Computed values

According to DFT (r2SCAN), Hf$_2$CN (C2/m, no. 12) has an average distance from Hf to its 6 nearest neighbors of 2.293 Å.
At the PBE0@PBE level, CaPbSn2F4I4 (P4mm) (1 + 1 superlattice) shows a computed energy band gap of 3.3 eV.
At the r2SCAN+rVV10 level, a two-dimensional crystal of WS$_2$ shows a CBM depth below vacuum of 4.0 eV.
At the DFT (PBEsol) level, Al$_2$GaP$_3$ (P3m1, no. 156) shows a m$_e$* of 0.33 m0.
According to DFT (PBE), Co$_2$AgPd (P-6m2, no. 187) (4/4 superlattice) has a computed energy band gap of 0.0 eV.
At the DFT (PBE) level, HfZrSO (P-6m2, no. 187) (2/2 superlattice) shows a V/N of 15 Å³/atom.
According to DFT (r2SCAN), Pt$_3$PdSi$_4$ (Pm, no. 6) has a V/N of 15 Å³/atom.
In experiments on Li2AgBi (F-43m), the volume is 19.10 Å³/atom (diffraction). At the DFT (PBEsol) level, Li$_2$AgBi (F-43m, no. 216) shows a V/N of 19 Å³/atom.
According to LAK, HfZrTi$_2$Si$_4$ (Pm, no. 6) (1/1 superlattice) has a D(E) averaged from about 0.4 eV below to about 0.4 eV above E$_F$ of 0.324 states/eV per atom.
At the PBE+D3(BJ) level, a two-dimensional crystal of GaS shows an E$_{form}$ of -0.7 eV per atom.
At the DFT (PBEsol) level, ScTaAlAs (Pm, no. 6) shows a V/N of 17 Å³/atom.
According to DFT (PBEsol), HfZrSiGeO$_8$ (P2, no. 3) (2/2 superlattice) has a hole effective mass m$_h$* harmonically averaged over directions of 1.464 m0.
At the DFT (PBEsol) level, LaScTaNbO$_8$ (P1, no. 1) (2/2 superlattice) shows an average distance from Ta to its 4 nearest neighbors of 1.887 Å.
According to vdW-DF2, LaYRh$_2$As$_2$ (Pmm2, no. 25) (2/2 superlattice) has a D(E) averaged from about 0.4 eV below to about 0.4 eV above E$_F$ of 0.596 states/eV per atom.
At the PBE+D3(BJ) level, WMoSe$_2$S$_2$ (P-6m2, no. 187) (2/2 superlattice) shows an E$_{form}$ of -0.8 eV per atom.
According to MACE-MPA-0 (machine-learned potential), Cu$_6$PdRhN$_2$ (P4/mmm, no. 123) (1/1 superlattice) has a bulk modulus K of 150 GPa.
According to DFT (PBE), VWGe$_2$Si$_2$ (Cmmm, no. 65) has an E$_{form}$ of -0.2 eV per atom.
According to PET-OMAD-S (machine-learned potential), GaAlSb$_2$ (R3m, no. 160) has an E$_{form}$ of -0.1 eV per atom.
According to DFT (PBE), NaLiAl2S4 (P3m1) (2 + 2 superlattice) has a V/N of 22 Å³/atom.
According to PET-MAD-S 1.6 (machine-learned potential), Pd$_2$GeSi (Pmc2$_1$, no. 26) has a bulk modulus K of 133 GPa.
According to DFT (LDA), a sheet of Sb2Se2Te (remark: doubtful) has a CBM depth below vacuum of 4.4 eV.
At the DFT (PBEsol) level, Cr$_2$RhCo (Fm-3m, no. 225) shows an E$_{form}$ of 0.2 eV per atom.
According to DFT (LDA), a two-dimensional crystal of WSe$_2$ (two stacked monolayers, same orientation, selenium over hollow sites) (remark: doubtful) has an ionization potential of 5.2 eV.
According to DFT (PBE), Pd$_2$Fe$_2$CoPtNi$_2$ (Pmmm, no. 47) (1/1 superlattice) has a D(E) averaged from about 0.4 eV below to about 0.4 eV above E$_F$ of 0.888 states/eV per atom, a spin polarization P close to the Fermi level of -56.56 % and a largest atomic spin magnetic moment of 3.104 μ_B.
According to MACE-MPA-0 (machine-learned potential), ScGaAl$_2$O$_6$ (Cm, no. 8) (2/2 superlattice) (remark: doubtful: it relaxed to a cell whose proportions differ from the given one's by over 8%) has a V/N of 11 Å³/atom.
According to DFT (PBEsol), LaYO$_3$ (P-3m1, no. 164) (2/2 superlattice) has an average ε$_∞$ of 4.738, a long-wavelength index of refraction (isotropic average) of 2.177 and a birefringence (n$_e$ − n$_o$) of -0.020.
According to HSEsol, a two-dimensional crystal of MgCl$_2$ has an ionization potential of 9.2 eV.
According to DFT (LDA), D019 Ti3Ga (P63/mmc) (remark: doubtful: it includes the strain energy of another functional's geometry) has an E$_{form}$ of -0.4 eV per atom.
At the optB88-vdW level, a sheet of ZrTe2 shows an E$_{vac}$ − E$_F$ of 5.0 eV.
At the SevenNet-0 (machine-learned potential) level, MoWO$_6$ (P2$_1$/m, no. 11) (2/2 superlattice) shows a V/N of 15 Å³/atom.
At the PET-MAD-S 1.6 (machine-learned potential) level, Cd$_3$HgSe$_2$Te$_2$ (P3m1, no. 156) shows an E$_{form}$ of -0.6 eV per atom.
According to DFT (PBEsol), MnPtTe2 (Pmma) has a net magnetic moment μ of 0.8 μB/atom.